First-principles data

PtCuAl4 (space group Cmme); EAM (force field) (remark: doubtful: it relaxed to a cell whose proportions differ from the given one's by over 8%); V/N: 16.5 Å^3/atom
alpha-tungsten monoboride, (110) surface plane, slab thickness = 6.6 Å; r²SCAN; mean density of states in a window of roughly ±0.4 eV centred on EF: 0.412 states/eV per atom
monoclinic TaNbAl6 intermetallic (space group C2/m, No. 12), (010) surface plane, slab thickness = 9.6 Å; r²SCAN (remark: doubtful: it includes the strain energy of another functional's geometry); surface energy γ: 2.17 J/m²
monoclinic C5 Ge1 Si4 Sn2 (space group Cm, No. 8); SCAN (remark: doubtful: it includes the strain energy of another functional's geometry); formation energy: 0.39 eV/atom
orthorhombic tungsten molybdenum silicide WMo2Si6 (space group C222, No. 21); HSE; computed Eg (direct): 1.099 eV
CdO (space group F-43m); MACE-MPA-0 (machine-learned potential); V/N: 17.1 Å^3/atom [expt.: CdO (Fm-3m): volume = 12.94 Å³/atom (diffraction)]
211 MAX phase vanadium aluminium carbide, neutral point defect Vac_Al, vs. pure elements, 32 atoms/cell; revTPSS (remark: doubtful: it includes the strain energy of another functional's geometry); ΔEf: 3.34 eV
hexagonal S1 Se2 Zn3 (space group P6_3mc, No. 186), (10-10) surface plane, slab thickness = 6.9 Å; GGA-PBE; computed E_gap: 1.88 eV
hexagonal CaPt5 intermetallic (space group P6/mmm, No. 191); PET-OMAD-S (machine-learned potential); formation energy: -0.49 eV/atom
rhombohedral Na2 Nb1 O6 Sb1 (space group R3, No. 146); r²SCAN (remark: doubtful); effective mass of electrons: 0.82 m_e
trigonal Ge2 P2 Te1 (space group P-3m1, No. 164), freestanding sheet, number of layers: 1; optB88-vdW; work function: 5.14 eV
orthorhombic tin germanide Sn3Ge5 (space group Amm2, No. 38), neutral point defect Cu_i, 32-atom supercell, Ge-rich conditions; MACE-MPA-0 (machine-learned potential); ΔEf: 0.96 eV
triclinic Au1 La2 Pt3 Si1 Sn3 (space group P1, No. 1); GGA-PBEsol; crystal density: 11.01 g/cm3; ⟨dNN⟩: 2.678 Å; unit-cell parameter a: 6.158 Å; unit cell dimension b: 6.186 Å; unit-cell edge length c: 6.423 Å; mean nearest-neighbour (NN) distance of silicon for a coordination number of 4: 2.459 Å
orthorhombic C2 Hf2 N3 Nb2 Ti1 (space group Imm2, No. 44); PET-OMat-S (machine-learned potential); bulk modulus B: 256 GPa
rhombohedral C1 N1 Zr2 (space group R-3m, No. 166), (11-20) surface plane, slab thickness = 8.2 Å; r²SCAN (remark: doubtful: it includes the strain energy of another functional's geometry); surface energy γ: 3.16 J/m²
cubic Ru2CoSn intermetallic (space group Fm-3m, No. 225), (110) surface plane, slab thickness = 4.3 Å; r²SCAN; magnetic moment per atom: 1.22 μB per atom
rhombohedral B4 N3 P1 (space group R-3m, No. 166), freestanding sheet, thickness of 2 layers; r²SCAN+D3(BJ); ⟨dNN⟩: 1.509 Å; height difference Δz between the highest and lowest atoms: 5.515 Å; average layer spacing d_avg: 3.587 Å
D1a WNi4, (110) surface plane, slab thickness = 8.0 Å; GGA-PBEsol; mean density of states in a window of roughly ±0.2 eV centred on EF: 1.161 states/eV per atom
rhombohedral Bi1 Sb1 Sn1 Te4 (space group R3m, No. 160), freestanding sheet, number of layers: 1; DFT-LDA; harmonic average of the effective mass of holes over crystal directions: 0.169 m_e
trigonal magnesium cadmium telluride MgCdTe2 (space group P3m1, No. 156); GLLB-SC; computed Eg (direct): 2.496 eV
monoclinic lanthanum scandium yttrium oxide LaScY2O6 (space group Cm, No. 8); optB88-vdW (remark: doubtful: the cell and its end members may not have kept one structure); energy relative to the composition-weighted average of LaYO3 and ScYO3 in their C2/m forms: 30.60 meV/atom
triclinic magnesium zinc telluride MgZn5Te6 (space group P1, No. 1), neutral point defect V_Te (site 6 of 6), calculated in a cell of 24 atoms; HSE06@PBE; computed largest eigenvalue gap in the neighborhood of the Fermi level: 1.787 eV; computed energy gap between occupied and unoccupied states: 1.787 eV
HfMoN2 (space group P-6m2), (11-20) surface, 7.4 Å film; GGA-PBE; mean density of states in a window of roughly ±0.2 eV centred on EF: 0.669 states/eV per atom
face-centered cubic gold, (111) surface plane, slab thickness = 11.8 Å; PBE+D4; computed E_gap: 0.00 eV [expt.: bulk Au (Fm-3m): band gap = 0 eV (a metal, no gap)]